Calculated properties

Within r2SCAN+rVV10, Zr5Pb2Te (Cmcm) is found to have a V/N of 23 Å3/atom.
Within r2SCAN, LiPdAs (P63/mmc) is found to have a bulk modulus of 97 GPa.
Within G₀W₀@r2SCAN, Cu2In3Ge (P-4m2) is found to have a G0W0 quasiparticle lifetime of electrons 2 eV above the Fermi level of 13.0 fs, a mean free path for inelastic scattering of 2 eV electrons at the G0W0 level of 14.4 nm, a mean free path for inelastic scattering of 5 eV electrons at the G0W0 level of 3.1 nm, an inelastic lifetime τ of 2 eV holes in the G0W0 approximation of 11.5 fs and an inelastic scattering length of holes at 2 eV in the G0W0 approximation of 9.6 nm.
Within HSE06+D3, RbInIBr (Pnma) is found to have a theoretical min. direct gap of 1.52 eV and a density of 4.36 g/cm³.
Within r2SCAN, Ti4Nb4C5N3 (R-3m) is found to have a ΔE_f of -1.2 eV/atom.
Within HSE06+D3, ordered In0.5Ga0.5Se (R3m) is found to have a V/N of 26 Å3/atom.
Within r2SCAN+rVV10, Ba2In3GaP4 (P3m1) is found to have a density of 5.05 g/cm³, an energy relative to the most stable decomposition products of 36 meV per atom and a cohesive energy of the solid of 3.71 eV/atom.
Mg2Ir (I4/mmm) was studied in rev-vdW-DF2, where its density equals 8.04 g/cm³, its energy relative to the most stable decomposition products equals 23 meV per atom and its DOS at the Fermi level equals 0.31 per eV per atom.
Within PBEsol, Li2AuSn (F-43m) is found to have a V/N of 17 Å3/atom. Experimentally, Li2AuSn (F-43m) has a volume of 16.68 Å³/atom (diffraction).
Within HSE06, intrinsic part, bands filled at 300 K, Bi2Te (P-3m1) is found to have an intrinsic spin Hall conductivity calculated with HSE06 of 597 ħ/e S/cm and a HSE06 spin Hall conductivity with spin polarization parallel to the spin current of 130 ħ/e S/cm.
thallium bismuth ditelluride (R3m) (temperature: 300, bands: hse06, carriers: electrons, doping: 19) was studied in AMSET without the carriers' screening of phonons (r2SCAN's bands fitted to HSE06's, with spin-orbit coupling), where its electron mobility at room temperature (AMSET) equals 199 cm² V⁻¹ s⁻¹, its electron mobility μ_e at room temperature along the second-highest-mobility axis (AMSET) equals 193 cm² V⁻¹ s⁻¹, its Fröhlich scattering fraction for electrons in the impurity-free crystal at room temperature equals 94 %, its Fröhlich scattering rate for electrons in the pristine material at room temperature equals 44.6 per ps, its electron drift mobility μ computed using AMSET at a carrier density of 10¹⁹ cm⁻³ and 300 K equals 172 cm² V⁻¹ s⁻¹ and its electrical conductivity at an electron concentration of 10¹⁹ cm⁻³ and 300 K (AMSET) equals 275 S/cm. When TlBiTe2 (rhombohedral, R-3m) is measured, the electron mobility is 64 cm²/(V s) (5e+19 carriers per cm³, 300 K, Hall mobility, degenerate).
Ti4MoN3 (Cmcm) was studied in r2SCAN, where its magnetic moment per atom equals 0.0 μ_B/atom.
GeTeS2 (Pbcm) was studied in r2SCAN+rVV10, where its reflectance contrast between polarisations at 555 nm equals 42 points.
Ba4BiNSe (I4mm) was studied in HSE06, where its theoretical min. direct gap equals 1.12 eV, its density equals 5.60 g/cm³ and its energy relative to the most stable decomposition products equals 93 meV per atom.
Within PBEsol, Hf3TiNbN5 (Cm) is found to have a V/N of 11 Å3/atom.
Rb9In4As7 (Cmce) was studied in r2SCAN+rVV10, where its rigidity modulus equals 10 GPa and its Young's modulus equals 25 GPa.
tellurium(IV) oxide (P2_12_12_1) was studied in HSE06, where its theoretical min. direct gap equals 4.44 eV. In experiments on TeO2 (alpha-TeO2 (paratellurite), P41212), the smallest direct gap is 3.79 eV (powder, diffuse reflectance spectroscopy).
Within r2SCAN, strontium indium oxide (Cmcm) is found to have a rigidity modulus of 67 GPa and a Young's modulus of 175 GPa.
Within r2SCAN, Co4Be16Al3 (P-43m) is found to have a ΔE_f of -0.2 eV/atom.
TaVN (P4/nmm) was studied in r2SCAN, where its magnetic moment per atom equals 0.0 μ_B/atom.
Zr8Ta3SbO26 (Pnc2) was studied in HSE06, where its theoretical band gap equals 4.3 eV.
Within r2SCAN, MoOs4B5 (P-6m2) is found to have a bulk modulus of 352 GPa.
Within r2SCAN, Sc2MgO (R-3m) is found to have a rigidity modulus of 42 GPa and a Young's modulus of 107 GPa.
Within Boltzmann equation in r2SCAN, CoAlO3 (R3c) (temperature: 300, grain: 20) is found to have a κ_l,avg (300 K, phonon BTE, r2SCAN) of 60.34 W m-1 K-1, a smallest principal value of the lattice thermal conductivity tensor at room temperature from the Boltzmann transport equation with r²SCAN of 56.29 W m-1 K-1, a ratio of κ_L in the most conductive direction to that in the least conductive at room temperature (Boltzmann transport, r²SCAN) of 1.22, an average phonon broadening relative to mode frequency at room temperature from the BTE with the r2SCAN functional of 0.39 %, an off-diagonal share of the lattice thermal conductivity at room temperature from r2SCAN Boltzmann transport of 0.37 % and a direction-averaged κ_L (r2SCAN, 300 K, 20 nm grains) of 13.4 W m-1 K-1.
Within r2SCAN, Li2RhH3 (Immm) (spin-orbit: if heavy) is found to have an Allen-Dynes logarithmic average frequency ω_ln (r2SCAN, any SOC correction included) of 60.5 meV, a clean-limit London penetration depth (r2SCAN, with any spin-orbit correction) of 38 nm, a clean-limit coherence length (r2SCAN, with any SOC correction) of 1367 nm and an electron–phonon coupling constant times mean square phonon energy (r2SCAN, including any spin–orbit correction) of 2988 meV².
Within r2SCAN, CeHf7O16 (P2) is found to have a theoretical band gap of 2.4 eV.
CaFeScO4 (P2_1/m) was studied in r2SCAN+U, where its density equals 4.33 g/cm³ and its energy relative to the most stable decomposition products equals 13 meV per atom.
ordered Mg0.5Cd0.5Se2 (P2_1/c) (temperature: 600, bands: hse06, carriers: holes, doping: 19) was studied in r2SCAN's bands fitted to HSE06's (with spin-orbit coupling), where its band-gap energy of the bands employed, from HSE06 with spin-orbit coupling (SOC) equals 1.81 eV.
K2TaNbO4 (P-6m2) was studied in r2SCAN, where its magnetic moment per atom equals 0.0 μ_B/atom.
Within r2SCAN, Ni2Al3Ge (Pn-3m) is found to have a bulk modulus of 130 GPa.
TaReB4 (P-6m2) was studied in r2SCAN, where its bulk modulus equals 304 GPa.
K7Mg7H8F13 (P-4m2) (carriers: holes) was studied in HSE06 with spin-orbit coupling where it matters, at 300 K, where its HSE06 hole DOS mass equals 1.14 m_0.